Simulation summary

| crystal | space group | system | functional | remark | atomic volume [Å3/atom] | measured |
|---|---|---|---|---|---|---|
| PbSi5Ge6 | P3m1 | - | PET-OMAD-S (machine-learned potential) | - | 22.7 | - |
| TiNbI₆ | Fm3̄m | at 1 gigapascals | LDA | - | 39.9 | - |
| Ir₁₁Ni | P6̄m2 | uniaxially strained by +2.4% along [11̄00] | PBE | - | 14.5 | - |
| α-trimagnesium diantimonide | - | - | PW91 | - | 27.0 | volume = 26.18 Å³/atom (diffraction) |
| alpha-gallium orthophosphate | P3₁21 | -2% (0001) biaxial strain | CHGNet 0.3.0 (machine-learned potential) | - | 13.5 | unstrained GaPO4 (P3121): volume = 12.60 Å³/atom (173 K, diffraction) |
| CaCo₂SnO₆ | R32 | - | MACE-MPA-0 (machine-learned potential) | - | 10.7 | - |
| AuCr₂GaO₄ | C2/m | - | PBE | not the ground state | 12.1 | - |
| CaMg₂Bi₂ | P3̄m1 | uniaxially strained by +1% along [11̄00] | PBEsol | - | 29.6 | unstrained CaMg2Bi2 (P-3m1): volume = 29.57 Å³/atom (173 K, diffraction) |
| Ba2TiSnO6 | P4/mmm | - | PBE | - | 13.9 | - |
| CrSi2-type tantalum digermanide | - | -3% (101̄0) biaxial strain | PBE | - | 15.7 | unstrained TaGe2 (P6222): volume = 15.79 Å³/atom (diffraction) |
| NbSi₃C₂Ge₂ | Amm2 | at 10 gigapascals | PET-OMAD-S (machine-learned potential) | doubtful: it relaxed to a cell whose proportions differ from the given one's by over 8% | 14.4 | - |
| TaWCSi | C2/m | - | PBEsol | - | 12.9 | - |
| Al₈P₂N₃Sb₃ | P3m1 | - | r2SCAN | - | 18.3 | - |
| Li6CoAs2 | P-62m | - | PBEsol | - | 14.3 | - |
| Ge3Si3N8 | P-6 | +0.5% biaxial strain in the (0001) plane | PBE | - | 11.7 | - |
| PtSn₄ | Ccce | uniaxially strained by +1.5% along [001] | r2SCAN | - | 24.1 | unstrained PtSn4 (Ccce): volume = 23.39 Å³/atom (diffraction) |
| CaZn₂Sb₂ | P3̄m1 | at 4 gigapascals | PET-OMat-S (machine-learned potential) | - | 24.2 | CaZn2Sb2 (P-3m1) at ambient pressure: volume = 25.50 Å³/atom (diffraction) |
| Zr3CN2 | C2/m | C2/m order with 44% unlike pairs | r2SCAN | - | 12.4 | - |
| titanium(II) sulfide | R3̄m | - | PBE | - | 15.2 | volume = 14.86 Å³/atom (diffraction) |
| ordered W₀.₅Mo₀.₅Te₂ | P6̄m2 | - | LDA | - | 24.1 | - |
| ordered In₀.₂₅Ga₀.₂₅Al₀.₅N | R3m | - | PET-OMAD-S (machine-learned potential) | - | 11.9 | - |
| ordered AlP₀.₂As₀.₆Sb₀.₂ | R3m | - | GFN1-xTB (tight binding) | - | 22.2 | - |
| CoNi7Ge4Si4 | Pm | - | PBEsol | - | 12.4 | - |
| Fe₃Co₅ | Pmm2 | +0.8% (010) biaxial strain | PET-OMat-S (machine-learned potential) | - | 10.1 | - |
| Ti₂Mo₂CN | I4̄m2 | - | PET-OMAD-S (machine-learned potential) | - | 12.3 | - |
| boron nitride | Fmm2 | - | rVV10 | - | 9.1 | BN (F-43m): volume = 5.91 Å³/atom (diffraction) |
| Y₂Sc₂InGa₂N₇ | Imm2 | +2% (010) biaxial strain | MACE-MPA-0 (machine-learned potential) | - | 12.5 | - |
| V₆FeAu | Pm3̄ | - | PBEsol | - | 13.0 | - |
| alpha-SnS | Pnma | - | rev-vdW-DF2 | - | 24.6 | volume = 24.31 Å³/atom (diffraction) |
| Fe3Co2Ni | Cmmm | -3% uniaxial strain along [100] | PBEsol | - | 10.9 | - |
| LiAlTi₂O₆ | P4/mmm | - | SevenNet-0 (machine-learned potential) | - | 11.2 | - |
| yttrium orthoniobate | P2₁ | uniaxially strained by +2.25% along [001] | MACE-MPA-0 (machine-learned potential) | - | 12.7 | unstrained YNbO4 (C2/c): volume = 12.22 Å³/atom (diffraction) |